How well do first-principles methods describe skippenite (Bi2TeSe2)?

Density: calculated: r2SCAN+D3(BJ) 7.577 g/cm³; DFT-r2SCAN 7.25 g/cm³; r2SCAN+rVV10 7.55 g/cm³; optB86b-vdW 7.58 g/cm³; vdW-DF-cx 7.76 g/cm³; rev-vdW-DF2 7.57 g/cm³; r2SCAN+D4 7.48 g/cm³; r2SCAN+D3 7.55 g/cm³; HSE06+D3 8.07 g/cm³; rVV10 7.326 g/cm³; PBE+D3(BJ) 7.838 g/cm³ | expt.: 7.94 g/cm³ (skippenite, calculated from X-ray cell)
Highest zone-center phonon (calculated without LO-TO splitting): calculated: r2SCAN+rVV10 171 cm⁻¹; PET-OMat-S+D3(BJ) (machine-learned potential) 163.8 cm⁻¹; optB86b-vdW 165.4 cm⁻¹; rev-vdW-DF2 162.6 cm⁻¹; r2SCAN+D3(BJ) 172.3 cm⁻¹; HSE06+D3(BJ) 180.8 cm⁻¹; rVV10 158.2 cm⁻¹; GFN1-xTB (tight binding) 207.6 cm⁻¹; DFT (LDA) 167.8 cm⁻¹ | expt.: 159 cm⁻¹ (rhombohedral tetradymite-type, 300 K, polarised micro-Raman)
Lattice constant a: calculated: HSE06+D3 4.216 Å; rVV10 4.326 Å; r2SCAN+D3(BJ) 4.235 Å; rev-vdW-DF2 4.263 Å; PBE+D3(BJ) 4.23 Å; r2SCAN+rVV10 4.236 Å | expt.: 4.183 Å (skippenite)
Lattice thermal conductivity at 300 K: calculated: Boltzmann equation in r2SCAN+rVV10 1.71 W/(m K); PET-OMat-S+D3(BJ) (machine-learned potential) 1.949 W/(m K); r2SCAN+D3(BJ) 1.671 W/(m K); r2SCAN+rVV10 1.7 W/(m K); rev-vdW-DF2 1.775 W/(m K); PET-MAD-S 1.6+D3(BJ) (machine-learned potential) 2.132 W/(m K) | expt.: 1.45 W/(m K) (thermal conductivity, n-type, conductivity 8.3e4 S/m)
Formation energy: calculated: DFT (LDA) -0.307 eV/atom; optB86b-vdW -0.303 eV/atom; PBE+D3(BJ) -0.313 eV/atom; r2SCAN+rVV10 -0.35 eV/atom; MACE-MPA-0+D3(BJ) (machine-learned potential) -0.355 eV/atom; DFT-r2SCAN -0.344 eV/atom; vdW-DF-cx -0.299 eV/atom; rVV10 -0.3 eV/atom; rev-vdW-DF2 -0.304 eV/atom; PET-OMat-S+D3(BJ) (machine-learned potential) -0.308 eV/atom; r2SCAN+D4 -0.35 eV/atom; r2SCAN+D3(BJ) -0.349 eV/atom; r2SCAN+D3 -0.351 eV/atom; HSE06+D3 -0.335 eV/atom | expt.: -128 kJ/mol, or -0.265 eV/atom (formation enthalpy)
Lattice constant c: calculated: r2SCAN+D3(BJ) 29.8 Å; rev-vdW-DF2 29.31 Å; PBE+D3(BJ) 28.87 Å; HSE06+D3 30.09 Å; r2SCAN+rVV10 29.81 Å; rVV10 29.47 Å | expt.: 29.24 Å (tetradymite type)